Crystal  Space group  System  experiment  Functional  Remark  Result
Ca2CuO3  Immm  uniaxial [001] strain of +1.5%, laterally clamped  unstrained Ca2CuO3 (Immm): highest zone-centre phonon = 670 cm⁻¹ (powder, FTIR transmission)  HSE06  without LO-TO splitting  highest zone-center phonon frequency 647 cm-1
Cr5NiPt2N2  I4/mmm  -  -  rev-vdW-DF2  doubtful: it includes the strain energy of another functional's geometry  energy of mixing from Ni3PtN and Cr3PtN in the Pm-3m structure 22.74 meV/atom
Ba2PtAu  Amm2  at p = 1.5 GPa  -  HSE06  without LO-TO splitting  highest zone-center phonon frequency 109 cm-1
BeCdSi2As4  I-4  -  -  LDA  doubtful  mean electron effective mass 0.24 m_e
VPd2  Immm  -1.6% uniaxial deformation along [001]  -  PBEsol  -  density of states within about 0.2 eV of the Fermi level 0.820 states/eV per atom; mean Fermi velocity 4.074 10⁵ m/s; energy relative to the unstrained cell 2.537 meV/atom; uniaxial stress, positive in tension -3.753 GPa
LaNi5Al2  I4/mmm  -  -  PBEsol  without LO-TO splitting  highest zone-center phonon frequency 387 cm-1
chalcopyrite CuInSe2  -  -0.8% uniaxial deformation along [110]  unstrained CuInSe2 (I-42d): volume = 24.29 Å³/atom (diffraction)  PET-MAD-S 1.6 (machine-learned potential)  -  volume 24.5 Å³/atom
MgBeZn2S4  P3m1  -  -  r2SCAN  -  formation energy -1.16 eV/atom
KIF2  P63/mmc  (10-10) in-plane biaxial strain of +1.5%  -  HSE06  -  calculated smallest direct gap 2.992 eV; energy relative to the unstrained cell 1.076 meV/atom; mean in-plane stress, positive in tension 0.422 GPa
CdZn3S3Te  P3m1  -  -  Stillinger-Weber (force field)  -  volume 23.3 Å³/atom
Pt5In  P-62m  biaxially strained by +1.6% in the (0001) plane, cell otherwise fixed  -  HSE06  -  density of states within about 0.2 eV of the Fermi level 0.845 states/eV per atom; energy relative to the unstrained cell 12.65 meV/atom; mean in-plane stress, positive in tension 7.120 GPa
YGaH6  R-3m  (0001) in-plane biaxial strain of -1%  -  PBEsol  -  density of states within about 0.2 eV of the Fermi level 0.117 states/eV per atom; energy relative to the unstrained cell 0.900 meV/atom; mean in-plane stress, positive in tension -1.743 GPa
SrAgBi  P-6m2  -  -  PBEsol  -  density of states within about 0.2 eV of the Fermi level 0.262 states/eV per atom; mean Fermi velocity 3.957 10⁵ m/s
Cd3Al3Sb3SO2  Cm  -  -  PBEsol  -  formation energy -0.59 eV/atom
Sc4AgZn  P4/mmm  -  -  r2SCAN  -  density 4.565 g/cm³; mean distance to the nearest neighbour 2.913 Å; lattice constant a 3.297 Å; lattice constant c 11.81 Å; mean distance from the Sc site to its 12 nearest neighbours 3.189 Å
La2PdSi3  Pmm2  +3% biaxial strain in the (001) plane  -  r2SCAN  -  lattice constant a 4.339 Å; lattice constant b 4.483 Å; lattice constant c 7.087 Å; density 5.644 g/cm³; mean distance to the nearest neighbour 2.672 Å; shortest distance from Pd to its first shell of neighbours 2.388 Å
Cd4HgSe5  I-4m2  -  -  PBEsol  -  elastic constant C44 22.22 GPa; Poisson's ratio (Hill average) 0.366; longitudinal speed of sound in a polycrystal 3.428 km/s; transverse speed of sound in a polycrystal 1.574 km/s; elastic Debye temperature 173.4 K
RaCd2As2  P-3m1  -  -  PET-MAD-S 1.6 (machine-learned potential)  -  elastic constant C44 7.89 GPa; Poisson's ratio (Hill average) 0.355; longitudinal speed of sound in a polycrystal 3.059 km/s; transverse speed of sound in a polycrystal 1.451 km/s; elastic Debye temperature 157.9 K
Ta3Tl  P4/mmm  -  -  PET-OMAD-S (machine-learned potential)  -  lowest optical phonon at the zone centre (negative if imaginary) 111.1 cm⁻¹
CoAsS4  C2/m  -  -  r²SCAN+rVV10  -  lowest optical phonon at the zone centre (negative if imaginary) 150.0 cm⁻¹
Cu2GaBTe2Se2  C2  -  -  r2SCAN  -  formation energy -0.21 eV/atom
ZrNbTa2Ge2  P4mm  -  -  PBEsol  -  lowest optical phonon at the zone centre (negative if imaginary) 95.35 cm⁻¹
LiCu3  R-3m  -  -  PBEsol  -  density of states within about 0.4 eV of the Fermi level 0.286 states/eV per atom; highest zone-centre vibration of the computed cell 441.0 cm⁻¹
MnZn3Se4  P-42m  -  -  r²SCAN+rVV10  doubtful: it includes the strain energy of another functional's geometry  formation energy -0.84 eV/atom
AgAlSe2  P42/m  -  AgAlSe2 (I-42d): band gap = 2.7 eV (powder, diffuse reflectance)  B3PW91  -  calculated band gap 3.77 eV
Hf2ZrTiO8  I-42m  -  -  PBEsol  -  lowest optical phonon at the zone centre (negative if imaginary) 65.73 cm⁻¹
Mg2LaHgP3  P63/mmc  -1.2% uniaxial deformation along [11-20]  -  PBEsol  -  lattice constant a 4.252 Å; lattice constant c 21.12 Å; density 4.875 g/cm³; mean distance to the nearest neighbour 2.603 Å; shortest distance from La to its first shell of neighbours 2.967 Å; longest distance from La to its first shell of neighbours 2.985 Å
SrMgPtGe2  I-4m2  +1.5% biaxial strain in the (001) plane  -  HSE12  -  density of states within about 0.2 eV of the Fermi level 0.256 states/eV per atom; energy relative to the unstrained cell 3.963 meV/atom; mean in-plane stress, positive in tension 2.030 GPa
RbCu3S2  C2/m  -  -  HSE06  -  volume 19.2 Å³/atom
Ga2AsBi  I-42d  -  -  PET-MAD-S 1.6 (machine-learned potential)  -  lowest optical phonon at the zone centre (negative if imaginary) 52.97 cm⁻¹
CdZn3S2Se2  Amm2  -  -  PBEsol  -  mean electron effective mass 0.11 m_e
Y2AgSn  P4/mmm  -  -  GAM  doubtful: it relaxed to a cell whose proportions differ from the given one's by over 8%  formation energy -0.38 eV/atom